Computed values

| formula | symmetry | case | method | remark | total magnetic moment per atom [μ_B/atom] | experiment |
|---|---|---|---|---|---|---|
| Ca2IrGaO6 | C2/m | - | BLYP | - | 0.2 | - |
| Heusler MnCo₂Si | #225 | (111) in-plane biaxial strain of +1% | LDA | doubtful: the smearing may have much effect on the result | 1.2 | unstrained MnCo2Si (Fm-3m): saturation moment per atom 1.24 μB (bulk) |
| Mn₂Ru₄SiGe | #123 | - | HSE06 | - | 0.8 | - |
| CrIr₃ | #221 | - | TPSS | - | 0.3 | - |
| CoCr₂Se₄ | #12 | (001) in-plane biaxial strain of +1.5% | HSE06 | - | 1.0 | - |
| RuAg6Pd2 | Immm | - | GAM | doubtful | 0.3 | - |
| TiMnPtIn | #216 | - | TASK | doubtful | 0.7 | - |
| Sr₂Cr₂O₅ | #47 | ferromagnetically ordered | LDA | doubtful | 0.5 | - |
| Fe₃Co₂Ni₇ | #5 | - | PBEsol+SOC | - | 1.3 | - |
| Co₂PtIr₂Al₃ | #25 | - | MS-PBEl | - | 0.2 | - |
| VHfTaS6 | R-3 | R-3 order with 0% unlike pairs | rev-vdW-DF2 | - | 0.2 | - |
| murdochite-type Mg₆MnO₈ | - | +1% uniaxial deformation along [001] | PBEsol+SOC | - | 0.2 | - |
| Ni5Co2Sn | I4/mmm | at 10 GPa | SCAN+rVV10 | - | 0.7 | - |
| AgFeSnSe₄ | #74 | (001) in-plane biaxial strain of +1% | PBEsol | - | 0.1 | - |
| C₁₀H₂CuF₁₂O₄ | #2 | pressure: 2 GPa | optB86b-vdW+U+SOC | - | 0.0 | - |
| KTiTe2 | R3m | on the lattice of KZrTe2 | HSE06 | - | 0.2 | - |
| FePdPt₂Ni₄ | #115 | pressure: 3 GPa | PBEsol | - | 0.8 | - |
| Mo₃PbO₈ | #71 | - | HSE06 | - | 0.3 | - |
| Ni (nickel) | #225 | (110) in-plane biaxial strain of +1.5% | r2SCAN | - | 0.7 | unstrained Ni (Fm-3m): saturation moment per atom 0.6 μB (bulk value) |
| PuCl₃ (plutonium trichloride) | #176 | - | PBEsol+SOC | - | 1.2 | - |
| VMnFeGa | #215 | - | PBEsol | - | 0.2 | VMnFeGa (alloy, disordered L2_1-type Heusler, Fe/Mn mixed 50:50, Fm-3m): saturation moment per atom 0.23 μB (5 K, isothermal magnetization) |
| Fe₄NiGa₂ | #166 | - | PBEsol+SOC | - | 1.2 | - |
| MgMnAu₄Zn₂ | #123 | - | PBEsol | - | 0.5 | - |
| Ta₂VFe₃ | #166 | parallel spin configuration | PBEsol | doubtful | 0.4 | - |